| crystal | space group | case | theory | volume [Å³/atom] | expt. |
|---|---|---|---|---|---|
| InCuO3 | Cmcm, No. 63 | spin-paired calculation | DFT (r2SCAN) | 11.4 | - |
| selenium(IV) oxide (SeO2) | Ama2, No. 40 | - | DFT (r2SCAN) | 14.8 | SeO2 (P42/mbc): volume 14.58 Å³/atom (139 K, diffraction) |
| Zn3Ir2Ba | P6/mmm, No. 191 | - | DFT (r2SCAN) | 19.0 | - |
| Ti2Mo2Tc2Al | R-3m | - | DFT (r2SCAN) | 15.0 | - |
| Ti9O17 | Cmcm | - | DFT (r2SCAN) | 11.4 | Ti9O17 (P-1): volume 10.53 Å³/atom (diffraction) |
| IrSnBr5 | P21/c, No. 14 | spin-paired calculation | DFT (r2SCAN) | 34.7 | - |
| Zn2BaO3 | Cmc21, No. 36 | - | r²SCAN+rVV10 | 14.7 | - |
| AlGa2ZnLi3S7 | P1, No. 1 | - | r²SCAN+rVV10 | 19.5 | - |